Simulation summary

| crystal | symmetry | case | observed | method | remark | calculated bandgap [eV] |
|---|---|---|---|---|---|---|
| Ga3AlCu4O8 | P-3m1 | - | - | PBE | - | 0.95 |
| Ge5Si3 | R3m | uniaxial strain ε = +2.25% along [0001] | - | B3PW91 | - | 1.38 |
| Ti3SiS8 | C2/m | - | - | PBE | - | 0.00 |
| AgHgPd2 | C2/m | (010) biaxial strain, ε∥ = +2%, ε⊥ = 0 | - | PBEsol | - | 0.00 |
| HfAl2PbO6 | P4/mmm | - | - | GW (G₀W₀@PBEsol) | - | 3.46 |
| W4S3Se4Te | Cm | -0.8% uniaxial strain along [010] | - | PBE0@PBE | - | 2.03 |
| NbV2TiO8 | Pm | - | - | PBE+U | - | 0.00 |
| BiSbSe2Te | R3m | +1% uniaxial strain along [1-100] | unstrained BiSbSe2Te (alloy, R-3m): band gap 0.16 eV (300 K, onset of infrared transmittance) | HSE06@PBE | doubtful: the step to a band edge, which was taken from another method's bands, may not hold here | 0.00 |
| InI | Cmcm | - | - | GW (G₀W₀@LDA) | - | 2.02 |
| InAgPBr | I212121 | - | - | LDA | - | 0.44 |
| rock-salt PbSe | Fm-3m | - | band gap 0.27 eV (approximate) | PBE | - | 0.57 |
| orthorhombic GeS | Pnma | - | band gap 1.69 eV (orthorhombic layered alpha-GeS, 0 K, optical absorption) | PBE0 | - | 2.40 |
| ZrHfS4 | - | freestanding sheet, uniaxially strained in-plane by +3%, normal to a shortest lattice vector, remaining dimensions unchanged | - | PBE | - | 1.26 |
| GaZnYO4 | R3m | +1.6% isotropic strain within the (10-10) plane | - | HSE06 | - | 4.00 |
| PbI2 | P42/mnm | - | PbI2 (2H, P-3m1): band gap 2.55 eV (series limit of Wannier exciton lines, optical absorption) | HSE06 | - | 2.71 |
| MoSnSe4 | P-6m2 | -2% isotropic strain within the (0001) plane | - | LDA | - | 0.00 |